Within r²SCAN, Nd2InAl (P4/mmm) is found to have a mean density of states in a window of roughly ±0.4 eV centred on E_F of 1.213 states/eV per atom, a spin polarization near E_F of 51.26 % and a largest on-site spin moment of 3.383 μB.
Within r²SCAN, Sr4CaCdN2Bi2 (P4/mmm) (superlattice period 2 + 2) is found to have a heat of formation of -0.93 eV atom⁻¹.
Within r²SCAN, ZrGeO4 (Cmmm) is found to have a heat of formation of -2.71 eV atom⁻¹.
Within GGA-PBEsol, Co2NiPtCu6 (Pm) is found to have a lattice constant a of 4.329 Å, a b-axis lattice constant of 2.560 Å, a c of 10.46 Å, a ρ of 10.87 g/cm³, an average nearest-neighbor distance of 2.495 Å and a conventional unit cell angle β of 97.09 deg.
Within PBEsol+D3(BJ), wurtzite CdSe (P63mc) is found to have an elastic constant C44 of 12.02 GPa, an isotropic Poisson ratio (VRH) of 0.388, an aggregate compressional wave velocity V_P of 3.611 km/s, a polycrystalline transverse sound velocity of 1.547 km/s and a Debye characteristic temperature from elastic data of 173.2 K. Experimentally, it has a C44 of 13.2 GPa (at room temperature, on a single crystal), a Poisson's ratio of 0.37, a longitudinal speed of sound of 3.63 km/s, a transverse speed of sound of 1540 m/s (hexagonal, class 6mm, piezoelectrically stiffened shear mode v4D) and a Debye temperature of 181 K.
Within GGA-PBEsol, TaZn2Tl (P4/mmm) is found to have a mean density of states in a window of roughly ±0.4 eV centred on E_F of 0.311 states/eV per atom and a maximum zone-centre phonon frequency ω_max of the modelled cell of 195.4 cm^-1.
Within GGA-PBEsol, WRe4Al (F-43m) is found to have a calculated band gap of 0.00 eV.
TaTe2 (P-6m2) was studied in HSEsol, where its calculated band gap equals 0.00 eV. In the lab, TaTe2 (C2/m) shows a band gap of 0 eV (metallic, no gap).
Within PET-MAD-S 1.6 (machine-learned potential), Ti3Ag3Pt2 (R-3m) (superlattice period 1 + 1) is found to have a Hill shear modulus of 38.59 GPa, an aggregate Young's modulus Y (VRH) of 106.2 GPa, an isotropic Poisson ratio (VRH) of 0.377, an aggregate compressional wave velocity V_P of 4.199 km/s, a polycrystalline transverse sound velocity of 1.869 km/s and a Debye characteristic temperature from elastic data of 248.6 K.
L10 CoPt (P4/mmm) was studied in PET-OMat-S (machine-learned potential), where its heat of formation equals -0.09 eV atom⁻¹.
Sr4CdInSi2 (Pmm2) (superlattice period 2 + 2) was studied in r²SCAN, where its atomic volume equals 32.0 Å³/atom.
BaAlSnH (P3m1) was studied in PET-MAD-S 1.6 (machine-learned potential), where its Hill shear modulus equals 30.60 GPa, its aggregate Young's modulus Y (VRH) equals 73.89 GPa, its elastic constant C11 equals 99.98 GPa, its elastic constant C12 equals 20.81 GPa, its elastic constant C13 equals 24.72 GPa and its elastic constant C33 equals 52.91 GPa.
Within GGA-PBEsol, Cd2HfAlPd4 (P4/nmm) (superlattice period 2 + 2) is found to have a heat of formation of -0.61 eV atom⁻¹.
IrPtSi2 (Pmc21) (superlattice period 1 + 1) was studied in vdW-DF-cx (remark: doubtful: it includes the strain energy of another functional's geometry), where its heat of formation equals -0.74 eV atom⁻¹.
Within r²SCAN, chalcopyrite CdSiAs2 (I-42d) is found to have a heat of formation of -0.20 eV atom⁻¹. In experiments on it, the formation enthalpy is -74.5 kJ/mol.
Within r²SCAN, VRuCoPt (Pmmm) is found to have an atomic volume of 12.9 Å³/atom.
A freestanding sheet of BSe (2L, parallel orientation, Se eclipsing Se) was studied in rVV10, where its interlayer binding energy of the bilayer equals 0.263 J m-2.
Within HSE06, La2Ni2SnSiN2 (P4mm) (superlattice period 1 + 1) is found to have a calculated band gap of 0.00 eV.
CaWO4 (I41/a) was studied in r²SCAN, where its lattice constant a equals 5.258 Å, its c equals 11.36 Å, its ρ equals 6.088 g/cm³, its average nearest-neighbor distance equals 1.906 Å and its mean W–neighbor distance (4 nearest neighbors) equals 1.799 Å. Measurements on it find a = 5.242, c = 11.372 Å (scheelite, 298 K, X-ray diffraction) and a density of 6 g/cm³ (scheelite, specific gravity).
Within HISS+SOC, Ti3SnN (Cmcm) is found to have a calculated band gap of 0.00 eV.
Cu2InAlS2Te2 (P1) was studied in PET-MAD-S 1.6 (machine-learned potential), where its Debye characteristic temperature from elastic data equals 255.6 K.
LuHBr2 (P63/mmc) was studied in r²SCAN+D3(BJ), where its electron effective mass equals 0.81 m₀.
Al2SbAs (P-421m) (superlattice period 2 + 2) was studied in HSE06, where its E_onset (α = 10 μm⁻¹) equals 2.978 eV, its optical reflectance for 589 nm light equals 28.25 %, its 589 nm refractive index equals 3.269, its optical extinction coefficient at a wavelength of 589 nm equals 0.010, its 193 nm refractive index equals 1.441 and its optical extinction coefficient at a wavelength of 193 nm equals 2.719.
Within HSE06, Sr2Au (Fm-3m) is found to have a mean density of states in a window of roughly ±0.4 eV centred on E_F of 0.791 states/eV per atom.
A sheet of ZnSnO3 (two layers, parallel, O over O) was studied in r²SCAN+D3(BJ) (remark: doubtful), where its work function Φ equals 5.45 eV.
CsGdSe2 (R-3m) was studied in MACE-MPA-0+D3(BJ) (machine-learned potential), where its elastic constant C44 equals 24.10 GPa, its maximum zone-centre phonon frequency ω_max of the modelled cell equals 167.5 cm^-1, its isotropic Poisson ratio (VRH) equals 0.237, its aggregate compressional wave velocity V_P equals 3.420 km/s, its polycrystalline transverse sound velocity equals 2.008 km/s and its Debye characteristic temperature from elastic data equals 207.5 K.
Ba2AlGaSn2H2 (P3m1) (superlattice period 2 + 2) was studied in HSE06, where its atomic volume equals 24.2 Å³/atom.
RbCu2Cl2I (P21/m) was studied in r²SCAN0, where its calculated band gap equals 4.45 eV.
Within GGA-PBEsol, Sr3Pb3Sn2O2 (R-3m) (1 + 1 superlattice) is found to have a mean density of states in a window of roughly ±0.4 eV centred on E_F of 0.311 states/eV per atom, a Hill shear modulus of 27.26 GPa, an aggregate Young's modulus Y (VRH) of 69.71 GPa, an isotropic Poisson ratio (VRH) of 0.279, an aggregate compressional wave velocity V_P of 3.450 km/s and a polycrystalline transverse sound velocity of 1.912 km/s.
MnCo2 (Fmmm) was studied in PET-OMat-S (machine-learned potential), where its compression modulus equals 123 GPa.
Zr2InGa (Cmmm) was studied in r²SCAN, where its atomic volume equals 20.4 Å³/atom.
Within HISS, TaNbS4 (R3m) (superlattice period 1 + 1) is found to have a mean density of states in a window of roughly ±0.4 eV centred on E_F of 0.452 states/eV per atom.